La$_{2}$Ag$_{4}$Zn$_{3}$In [Amm2, No. 38] was studied in GGA-PBEsol (remark: doubtful: the cell and its end members may not have kept one structure), where its excess enthalpy over a mechanical mixture of I4/mmm LaAg$_{2}$Zn$_{2}$ and I4/mmm LaAg$_{2}$In$_{2}$ equals 8.240 meV atom⁻¹.
Within TASK, YSbSe4 [P-1] (at 0.5 GPa) is found to have a theoretical E$_{g}$^dir of 1.372 eV.
AlInBAs3 [No. 8] was studied in evGW0@r2SCAN, where its theoretical E$_{gap}$ equals 1.1 eV.
SrGaH5 [P21] was studied in GGA-PBEsol, where its mean high-frequency relative permittivity equals 4.584 and its n$_{avg}$ (long-wavelength limit, mean over directions) equals 2.141.
Within GGA-PBEsol, Sc2CuAgSn2S6 [Cm] (remark: without LO-TO splitting) is found to have a highest optical phonon frequency at Γ of 360 cm-1.
Within HSE, In2Al2P3Sb [R3m] (-1% biaxial strain in the (11-20) plane) is found to have a lattice strain Δd/d$_{0}$ of the (11$\bar{2}$0) planes of 0.670 %.
Au$_{2}$In$_{2}$BiSb [P$\bar{4}$m2, No. 115] was studied in r²SCAN, where its formation enthalpy equals -0.1 eV atom⁻¹.
Within r2SCAN+D3(BJ), NaCsSeO$_{4}$ [I$\bar{4}$, No. 82] is found to have a theoretical E$_{gap}$ of 4.7 eV.
Within GGA-PBEsol, Rb$_{2}$LaYTe$_{4}$ [P2/m, No. 10] is found to have a formation enthalpy of -1.4 eV atom⁻¹.
Within SevenNet-0 (machine-learned potential), PtAl$_{3}$ [Cmcm, No. 63] (remark: doubtful: it relaxed to a cell whose proportions differ from the given one's by over 8%) is found to have a formation enthalpy of -0.5 eV atom⁻¹.
Within MACE-MPA-0 (machine-learned potential), CaRuNiO$_{6}$ [P312, No. 149] (on the lattice of BaRuNiO6) is found to have a frequency of the lowest Γ-point optical mode (negative values denote imaginary frequencies) of -124.0 cm-1.
Within SCAN+rVV10, D019 Fe3Sn [P63/mmc] is found to have an electronic density of states near the Fermi level (within about 0.2 eV) of 0.575 states/eV per atom, a spin polarisation of the electronic states near the Fermi level of -29.81 % and a maximum site-projected spin moment of 2.677 μ_B. When it is measured, the ordered moment is 2.27 μB (D0_19, for Fe, 77 K).
La$_{3}$In$_{2}$ [Immm, No. 71] was studied in SG4, where its Debye temperature from elastic constants equals 190.7 K.
CuInSn [F$\bar{4}$3m, No. 216] was studied in r²SCAN, where its electronic density of states near the Fermi level (within about 0.2 eV) equals 0.344 states/eV per atom, its mean Fermi speed equals 11.64 10⁵ m/s, its polarization-averaged intraband plasma energy equals 7.665 eV and its orientation-averaged ρλ product equals 10.27 10⁻¹⁶ Ω m².
BaCuIn [P-6m2] was studied in HSE, where its C13 equals 22.55 GPa, its C33 equals 37.81 GPa, its C44 equals 16.59 GPa, its polycrystalline Poisson's ratio ν (Hill average) equals 0.342, its v$_{L}$ (polycrystal) equals 2.891 km s⁻¹ and its transverse elastic wave velocity in the polycrystal equals 1.415 km s⁻¹.
Within HSE, AlB$_{3}$PNAs$_{2}$ [Cm, No. 8] (remark: doubtful: the cell and its end members may not have kept one structure) is found to have an excess enthalpy over a mechanical mixture of Cmm2 AlB$_{3}$P$_{2}$As$_{2}$ and Cmm2 AlB$_{3}$N$_{2}$As$_{2}$ of 66.32 meV atom⁻¹.
Within HSE, Y$_{3}$CuSnS$_{7}$ [P6$_{3}$, No. 173] (+2% biaxial strain in the (0001) plane) is found to have a theoretical E$_{gap}$ of 2.7 eV.
Within EAM (force field), WTaPd$_{4}$ [P4/mmm, No. 123] (remark: doubtful: it relaxed to a cell whose proportions differ from the given one's by over 8%; without LO-TO splitting) is found to have a highest optical phonon frequency at Γ of 184 cm-1.
Within r2SCAN+D3(BJ)-ATM, AlB$_{4}$N$_{5}$ [I$\bar{4}$m2, No. 119] (at 7.5 GPa) is found to have a theoretical E$_{gap}$ of 3.9 eV.
MoP (molybdenum phosphide) [P6$_{3}$/mmc, No. 194] was studied in MS2, where its theoretical E$_{gap}$ equals 0.0 eV. Experimentally, MoP (P-6m2) has a band gap of 0 eV (a metal, no gap).
Within LDA (VWN), Bi$_{2}$S$_{2}$Se [R$\bar{3}$m, No. 166] is found to have an average electron effective mass of 0.17 m_e.
CuSbSn [F$\bar{4}$3m, No. 216] was studied in r²SCAN (remark: doubtful: the k-mesh, or the interpolation on it, may be too coarse), where its direction-averaged CLTE at 300 K equals 19.91 ppm/K and its Grüneisen coefficient at a temperature of 300 K equals 2.405.
Within r2SCAN+SOC, Cu$_{2}$IrZn [P4/mmm, No. 123] is found to have an electronic density of states near the Fermi level (within about 0.2 eV) of 0.468 states/eV per atom and a mean Fermi speed of 5.010 10⁵ m/s.
Within vdW-DF3-opt2, OsOI2 [Immm] is found to have a volume of 24 A^3/atom.